Task: estimate the EAM (force field) result for Ni$_2$Fe$_3$ (#123) (+1% (001) biaxial strain) (remark: doubtful: it relaxed to a cell whose proportions differ from the given one's by over 8%).
Answer: cell volume per atom 10.6 Å³ per atom

Q: What does AM05 give for PtCs$_2$C$_2$ (#164)?
A: The electron band mass is 0.32 m0.

Q: What does LDA give for trigonal dilithium hexafluorozirconate (remark: doubtful)?
A: The directional harmonic mean hole mass ⟨1/m$_h$*⟩⁻¹ is 2.101 m0.

In the lab, Co (Im-3m) shows a saturation moment per atom of 1.41 μB (bcc).
Task: estimate the PBE result for Co (cobalt metal) (#229).
Answer: magnetization M 1.77 μ_B/atom

In the lab, Ti2Se (Pnnm) shows a volume of 16.46 Å³/atom (diffraction).
Q: What does SevenNet-0 (machine-learned potential) give for Ti$_2$Se (#164)?
A: The cell volume per atom is 18.0 Å³ per atom.

Task: estimate the PBEsol result for Cd3BeSe3Te (P3m1).
Answer: directional harmonic mean hole mass ⟨1/m$_h$*⟩⁻¹ 0.232 m0, Hill shear modulus 18.00 GPa, E$_{Hill}$ 48.52 GPa, elastic constant C$_{11}$ 74.41 GPa and elastic constant C$_{12}$ 40.27 GPa

Task: estimate the PBEsol result for AlCuAgPt (#47).
Answer: cell volume per atom 14.2 Å³ per atom

Q: What does PBE give for SnGeSeTe (#160) (+1% biaxial (11$\bar{2}$0) strain at constant perpendicular cell length)?
A: The calculated minimum direct energy gap is 0.425 eV.

Q: What does GW (G₀W₀@PBE) give for Ca2AuN (Fm-3m) (at 10 GPa)?
A: The calculated energy band gap is 0.60 eV.

In the lab, WS2 (P63/mmc) shows a band gap of 1.35 eV (2H).
Q: What does rVV10 give for 2H-tungsten(IV) sulfide (#194)?
A: The calculated energy band gap is 0.94 eV.

Q: What does PBEsol give for CaCdZn2O4 (Amm2) (+1.5% biaxial strain in the (010) plane)?
A: The cell volume per atom is 14.9 Å³ per atom.

In experiments on unstrained Pb2MoO5 (C2/m), the volume is 17.19 Å³/atom (293 K, diffraction).
Q: What does PBE give for lanarkite-type lead oxymolybdate (uniaxial strain ε = -1% along [010])?
A: The cell volume per atom is 18.5 Å³ per atom.

As measured, unstrained Zn3P2 (P42/nmc) has a volume of 18.59 Å³/atom (diffraction).
Q: What does MACE-MPA-0+D3(BJ) (machine-learned potential) give for alpha-trizinc diphosphide (#137) (uniaxial strain ε = -2% along [110])?
A: The cell volume per atom is 18.0 Å³ per atom.

In the lab, HgF2 (Fm-3m) shows a bulk modulus of 94.4 GPa (powder, high-pressure X-ray diffraction).
Task: estimate the PET-OMAD-S (machine-learned potential) result for fluorite-type mercury difluoride (fixed CdF$_2$ cell).
Answer: bulk elastic modulus 162 GPa

Task: estimate the PBE result for PbSi$_6$C$_4$Ge$_3$ (#160).
Answer: calculated density 5.023 g/cc, nearest-neighbor distance averaged over all atoms 2.100 Å, cell parameter a 3.207 Å, cell length c 71.44 Å and average nearest-neighbor distance at the 10-coordinate Pb site 3.244 Å

Q: What does PBEsol give for IrPtSi4 (R-3m) (at 2 GPa)?
A: The N(E) within ~0.2 eV of E$_F$ is 0.202 states/eV per atom.

Q: What does PBEsol give for Cd$_3$Pd (#221) (remark: doubtful)?
A: The ⟨v$_F$⟩ is 12.19 10⁵ m/s.

Task: estimate the PBEsol result for a free-standing 2D crystal of NbTaZr$_2$S$_4$Se$_4$ (under an in-plane biaxial strain of +1.5%) (remark: doubtful).
Answer: WF 5.26 eV

Q: What does PBEsol give for Sr2GaAsN4 (P4mm)?
A: The cell volume per atom is 14.1 Å³ per atom.

Experiment gives CoAl (Pm-3m) a density of 6.14 g/cm³ (B2, from lattice parameters) and a = 2.85 Å (CsCl type).
Q: What does PBEsol give for B2 CoAl (Pm-3m)?
A: The calculated density is 6.341 g/cc, the nearest-neighbor distance averaged over all atoms is 2.445 Å, the cell parameter a is 2.823 Å and the average nearest-neighbor distance at the 8-coordinate Co site is 2.445 Å.

Q: What does r²SCAN give for a sheet of FeTe?
A: The magnetization M is 1.28 μ_B/atom.

Measurements on unstrained SnO2 (P42/mnm) find a volume of 11.92 Å³/atom (diffraction).
Q: What does PBE give for cassiterite (tin(IV) oxide) (-1.5% (001) biaxial strain)?
A: The cell volume per atom is 12.3 Å³ per atom.

Q: What does MACE-MPA-0 (machine-learned potential) give for Ca2TiSnO6 (Pmm2) (remark: doubtful: the cell is unstable against strain in DFT)?
A: The bulk elastic modulus is 102 GPa.

Task: estimate the PBE+D3(BJ) result for GaAuO$_2$ (#156).
Answer: ⟨v$_F$⟩ 1.310 10⁵ m/s